Calculated properties

Compound; Space group; System; Functional; Remark; Result; experimental value
tetragonal Sc₂InN₃; I4/mmm; -; SevenNet-0 (machine-learned potential); -; lowest zone-center optical phonon frequency (negative if imaginary) 139.4 cm-1; -
rhombohedral AgCrS₂; R3m; FM; HSEsol; -; theoretical Eg 1.76 eV; -
tetragonal ordered SrZr₀.₅Ti₀.₅O₃; P4/mmm; -; PBE; -; "stiffness matrix element C33 307.6 GPa; stiffness matrix element C44 87.81 GPa"; -
Sc2GaAlO6; P-6m2; -2.4% biaxial strain in the (0001) plane; r2SCAN; -; "hole effective mass (harmonic mean over directions) 1.324 m0; E_strain 15.08 meV atom⁻¹; direction-averaged in-plane stress σip (positive for tension) -9.545 GPa"; -
orthorhombic TiGeO₄; Cmmm; -; PBE0; -; theoretical Eg 3.49 eV; -
monoclinic ordered In₀.₃₇₅Ga₀.₅Al₀.₁₂₅P; Pm; -; PET-OMat-S (machine-learned potential); -; V/N 22.8 Å³/atom; -
orthorhombic SnAl₂; Immm; external pressure of 4 GPa; PBE; -; "unit-cell edge length a 3.035 angstrom; b lattice parameter 3.876 angstrom; lattice parameter c 9.957 angstrom; theoretical density 4.895 g/cm^3; mean distance to the closest neighbouring atom 2.874 angstrom; shortest Sn nearest-neighbour distance 3.035 angstrom"; -
Pt2CdSe3; P-3m1; -; PET-OMat-S (machine-learned potential); -; lowest zone-center optical phonon frequency (negative if imaginary) 66.75 cm-1; -
orthorhombic ZrMoSi₄; F222; -; PBEsol; -; E_f -0.56 eV/atom; -
gamma-Y₂Si₂O₇; P2₁/c; -; MACE-MPA-0 (machine-learned potential); -; "VRH shear modulus G 60.14 GPa; E_VRH 155.7 GPa; relative energy vs. the P21/m polymorph -10.23 meV atom⁻¹; Hill-averaged Poisson ratio 0.294; speed of sound (longitudinal, polycrystalline) 7.250 km/s; speed of sound (shear waves, polycrystal) 3.916 km/s"; shear modulus 61 GPa (γ, ceramic), Young's modulus 155 GPa (γ, ceramic), Poisson's ratio 0.27 (γ, ceramic)
1T-NiTe₂; -; -; rev-vdW-DF2; -; V/N 22.6 Å³/atom; volume 22.94 Å³/atom (diffraction)
rhombohedral AgCoO₂; R3̄m; in the NaCoO₂ lattice; r2SCAN; -; "VRH shear modulus G 57.60 GPa; E_VRH 162.6 GPa; stiffness matrix element C11 433.6 GPa; stiffness matrix element C12 202.2 GPa; stiffness matrix element C13 269.9 GPa"; -
rock salt RbI; Fm3̄m; external pressure of 1.5 GPa; GW (G0W0 from LDA); -; theoretical direct band gap 6.040 eV; RbI (rocksalt, Fm-3m) at ambient pressure: band gap 6.1 eV
trigonal Lu₂Ge₂O₅; P3̄m1; external pressure of 4.5 GPa; r2SCAN; -; hole effective mass (harmonic mean over directions) 1.469 m0; -
orthorhombic ordered Ba₀.₅Sr₀.₅SnS₃; Imm2; -; PBEsol; without LO-TO splitting; highest Γ-point phonon frequency 337 cm-1; -
rhombohedral ordered Hg₀.₂Zn₀.₈S; R3m; -; PBEsol; -; hole effective mass (harmonic mean over directions) 0.416 m0; -
trigonal MoSSe; P3̄m1; -; r2SCAN; doubtful: it includes the strain energy of another functional's geometry; E_f -0.84 eV/atom; -
Ge; Ia-3; -; PBE; -; lowest zone-center optical phonon frequency (negative if imaginary) 72.73 cm-1; -
Sc3C2Cl; P-3m1; -; PET-OMAD-S (machine-learned potential); -; V/N 14.5 Å³/atom; -
monoclinic ordered Sc₀.₅In₀.₅N; Cm; -; PET-MAD-S 1.6+D3(BJ) (machine-learned potential); without LO-TO splitting; highest Γ-point phonon frequency 637 cm-1; -
trigonal Li₂NbOF₅; P3₁; -; PBE; -; V/N 11.3 Å³/atom; -
Ag3In3Bi2; Pmm2; at 4 GPa; LAK; -; mean density of states in a window of roughly ±0.2 eV centred on EF 0.381 states/eV per atom; -
SnSi2C3; P63mc; -; PET-OMat-S (machine-learned potential); -; "VRH shear modulus G 126.4 GPa; E_VRH 303.5 GPa; stiffness matrix element C11 340.1 GPa; stiffness matrix element C12 83.64 GPa; stiffness matrix element C13 64.65 GPa; stiffness matrix element C33 417.4 GPa"; -
trigonal MgCd₂CoO₄; P3m1; -; SevenNet-0 (machine-learned potential); not the ground state; bulk modulus B 97 GPa; -
Ni3Sn2Sb2; C2/m; -; PET-OMat-S (machine-learned potential); without LO-TO splitting; highest Γ-point phonon frequency 229 cm-1; -
half-Heusler NiMnSb; -; -; PBE; -; "mean density of states in a window of roughly ±0.2 eV centred on EF 0.254 states/eV per atom; Fermi velocity averaged over the Fermi surface 7.873 10⁵ m/s; degree of spin polarisation around EF 94.41 %; maximum atom-resolved spin moment 3.687 μB"; ordered moment 3.79 μB (for Mn, 15 K, polarized neutron scattering)
CuSnO2; P4mm; -; r²SCAN+rVV10; -; "mean density of states in a window of roughly ±0.2 eV centred on EF 0.298 states/eV per atom; Fermi velocity averaged over the Fermi surface 4.342 10⁵ m/s"; -
anatase TiO2; I41/amd; -1.5% uniaxial strain along [001]; rev-vdW-DF2; -; lowest zone-center optical phonon frequency (negative if imaginary) 120.5 cm-1; -
LaGa6; Pm-3m; -; LDA; -; lowest zone-center optical phonon frequency (negative if imaginary) -78.57 cm-1; -
tetragonal Sn₂CO₂; I4̄m2; -; PBEsol; -; "unit-cell edge length a 3.484 angstrom; lattice parameter c 11.72 angstrom; theoretical density 6.571 g/cm^3; mean distance to the closest neighbouring atom 2.034 angstrom; shortest O nearest-neighbour distance 2.006 angstrom; longest O–neighbour distance in the first coordination sphere 2.006 angstrom"; -
monoclinic PdNi₃Ge₂Si₂; Pm; -; r2SCAN; doubtful: it includes the strain energy of another functional's geometry; E_f -0.36 eV/atom; -
hcp Mg; -; -; EAM (force field); -; lowest zone-center optical phonon frequency (negative if imaginary) 131.4 cm-1; -